We ran PET-OMat-S (machine-learned potential) on a neutral strontium vacancy defect (Vac_{Sr}) in Cu₄SrAs₂ (space group R-3m) (relative to the pure elements, supercell of 28 atoms) and found that its formation energy is 2.70 eV.
We ran DFT (PBEsol) on nickel cobalt sulfide (NiCo₂S₄) (space group I4₁/amd) and found that its lattice constant a is 6.500 Å and its lattice constant c is 9.209 Å.
When a nanosheet of SnSSe (space group Cm) (1 monolayer) is calculated with r2SCAN+D3(BJ) (remark: doubtful), the electron affinity is 5.12 eV.
We ran DFT (PBE) on the (010) face of Al₂GaP₃ (space group Cc) (17.5-Å-thick slab) and found that its ionization energy is 5.60 eV.
We ran PBE+D3(BJ) on the (11-20) surface of Mg2Cl3Br (space group P-6m2) (8.6 Å film) and found that its electron affinity is 3.48 eV.
We ran DFT (r2SCAN) on ordered In₀.₂₅Ga₀.₂₅Al₀.₅As₀.₅Sb₀.₅ (space group Fmm2) and found that its mean electron effective mass is 0.14 m_e.
When K2AlInTe4 (space group I-42m) is calculated with DFT (PBEsol), the mean electron effective mass is 0.31 m_e.
When lanthanum silver oxysulfide (LaAgOS) (space group P4/nmm) is calculated with DFT (r2SCAN), the calculated smallest direct gap is 1.773 eV.
When ordered TaW₁.₅Mo₀.₅ (space group Cmm2) is calculated with RPBE, the density of states within about 0.4 eV of the Fermi level is 0.552 states/eV per atom.
We ran hybrid DFT (HSE06) on phosphorus at the selenium position (P_{Se}) (next to 3 Cd and 1 Zn) in ordered Cd₀.₅Zn₀.₅Se (space group P3m1) (sublattice concentration 1/18) (remark: doubtful: the k-mesh, or the interpolation on it, may be too coarse) and found that its calculated widest gap near the Fermi level is 1.120 eV. Experimentally, undoped Cd0.5Zn0.5Se (alloy, F-43m) has a band gap of 2.1 eV (experimental value quoted from Adachi's 2009 compilation).
We ran DFT (PBE) on sodium chromite (NaCrO₂) (space group C2/m) and found that its lattice constant a is 5.136 Å, its lattice constant b is 3.018 Å and its lattice constant c is 5.652 Å.
We ran DFT (PBEsol) on arsenic at the silicon position (As_{Si}) in VScSi₂S₂ (space group P4mm) (sublattice concentration 1/8) and found that its density of states within about 0.4 eV of the Fermi level is 0.444 states/eV per atom, its spin polarisation near the Fermi level is 2.80 % and its largest spin moment on one atom is 0.087 μB.
We ran DFT (PBE) on nitrogen at the oxygen position (N_{O}) in rutile-type ruthenium(IV) oxide (sublattice concentration 1/16) (remark: doubtful: it includes the strain energy of another functional's geometry) and found that its substitution energy is 2.25 eV.
We ran DFT (LDA) on the (11-20) face of alpha-silver gallium oxide (space group R-3m) (7.5-Å-thick slab) and found that its ionization energy is 5.63 eV.
When the (100) face of ordered W₀.₈Mo₀.₂ (space group C2/m) (6.4-Å-thick slab) is calculated with DFT (PBEsol), the mean distance to the nearest neighbour is 2.606 Å, the distance between the film's outermost nuclei is 4.847 Å and the shortest distance between two atoms is 2.559 Å.
When the (001) face of MnLaSi₂ (space group Cmcm) (4.0-Å-thick slab) is calculated with r2SCAN+rVV10, the net magnetic moment is 0.96 μB/atom.
We ran PET-OMat-S (machine-learned potential) on LuLa₂Cs₃S₆ (space group C2/m) and found that its shear modulus (Hill average) is 21.48 GPa, its Young's modulus (Hill average) is 54.14 GPa, its highest zone-centre vibration of the computed cell is 246.1 cm⁻¹, its energy of mixing from CsLuS2 and CsLaS2 in the R-3m structure is 9.814 meV/atom, its Poisson's ratio (Hill average) is 0.260 and its longitudinal speed of sound in a polycrystal is 3.795 km/s.
When ordered In₀.₅Al₀.₅P₀.₅Sb₀.₅ (space group P3m1) is calculated with PET-OMat-S (machine-learned potential), the bulk modulus is 48 GPa.
We ran DFT (PBEsol) on the (11-20) face of AuCoSi₄ (space group R-3m) (7.8-Å-thick slab) and found that its calculated band gap is 0.00 eV.
When the (111) face of Cu3Au-type CdPt₃ (6.9-Å-thick slab) is calculated with DFT (r2SCAN), the surface energy is 1.38 J/m2.
When the (001) face of ReSTe (space group F-43m) (15.3-Å-thick slab) is calculated with BLYP (remark: doubtful: it includes the strain energy of another functional's geometry), the surface energy is 0.26 J/m2.
When oxygen at the phosphorus position (O_{P}) in Ca₂P (space group R-3m) (25% O-doped, under -1% (0001) epitaxial strain) is calculated with TPSS, the density of states within about 0.4 eV of the Fermi level is 0.482 states/eV per atom.
When a nanosheet of ordered W₀.₅Mo₀.₅S₁.₅Se₀.₅ (space group Pm) (number of layers: 2) is calculated with PBE+D3(BJ) (remark: doubtful), the electron affinity is 4.33 eV.
When Ge₅Si₉ (space group P1) is calculated with hybrid DFT (HSE06), the calculated widest gap near the Fermi level is 1.135 eV and the calculated gap between filled and empty levels is 1.135 eV.
When the (010) face of SnSi₂Ge₃ (space group Imm2) (d_slab = 18.2 Å, hydrogen termination) is calculated with PBE0@PBE, the calculated band gap is 1.75 eV.
We ran LAK on a neutral arsenic vacancy defect (Vac_{As}) (site 1 of 5) in Al₆PAs₅ (space group P3m1) (36-atom supercell) and found that its net spin moment of the cell is 1 μB and its largest spin moment on one atom is 0.088 μB.
We ran DFT (r2SCAN) on a neutral Ge vacancy (next to 6 Co and 3 Ti) in Ti3Co3Ge2Si (space group P3) (27-atom cell) and found that its density of states within about 0.4 eV of the Fermi level is 0.723 states/eV per atom.
When the (110) surface of Pb2MgSeTe2 (space group I4mm) (6.3 Å film) is calculated with HSE06@PBE, the calculated band gap is 1.11 eV.
We ran DFT (LDA) on a neutral silicon vacancy defect (Vac_{Si}) (site 3 of 8) in GeSi₂ (space group P3m1) (36-atom supercell) and found that its calculated gap between filled and empty levels is 0.000 eV.
When a neutral Li interstitial in rutile SnO2 (space group P42/mnm) (24-atom cell, Sn-rich) is calculated with DFT (PBE) (remark: doubtful: it includes the strain energy of another functional's geometry), the formation energy is -0.72 eV.
When GaAl5As5P (space group Pm) is calculated with DFT (LDA) (remark: doubtful: it includes the strain energy of another functional's geometry), the energy of mixing from GaAl5As6 and GaAl5P6 in the Pmm2 structure is 0.809 meV/atom.
We ran DFT (PBEsol) on a nanosheet of ordered AlTe₀.₅S₀.₅ (remark: doubtful) and found that its ionization energy is 4.83 eV.